Simulation summary

According to HSE06, AgIn₂F₇ (No. 166) has a computed E_gap of 2.72 eV.
According to r²SCAN+rVV10, C₁₂H₆MnN₂O₄ (No. 15) has a modulus of the nitrogen nuclear quadrupole coupling e²Qq/h of 3.88 MHz and a highest N NQR frequency of 3.07 MHz.
At the r²SCAN level, Na₂OsO₅ (No. 9) shows an energy spacing of the two uppermost valence bands of 0.00 eV.
According to r²SCAN+rVV10, NaCrGeS3 (P21/m) has a site-averaged Cr spin moment (incl. induced contributions) of 3 μ_B.
According to r²SCAN+rVV10, Tl₄OTe (No. 11) has an ε″ (interband, 3 eV) of 15 and an ε″ (interband, 5 eV) of 6.3.
At the r²SCAN level, CaAgPdF₆ (No. 15) shows a formation energy relative to the convex hull of 83 meV per atom, an E_coh per atom of 3.88 eV atom⁻¹ and a mass per unit volume of 4.51 g/cc.
At the r²SCAN + spin-orbit coupling level, BaNbO2N (P4/mmm) shows a r2SCAN band gap with spin-orbit coupling of 0.22 eV. Experimentally, BaNbO2N (Pm-3m) has a band gap of 2.0 eV (powder, diffuse reflectance).
According to r²SCAN + spin-orbit coupling, BaSrInNbO₆ (No. 216) has a valence-band ΔSO of 0.018 eV, a SOC-induced valence-band spin splitting of 0.00 meV and a conduction-electron spin splitting of 0.00 meV.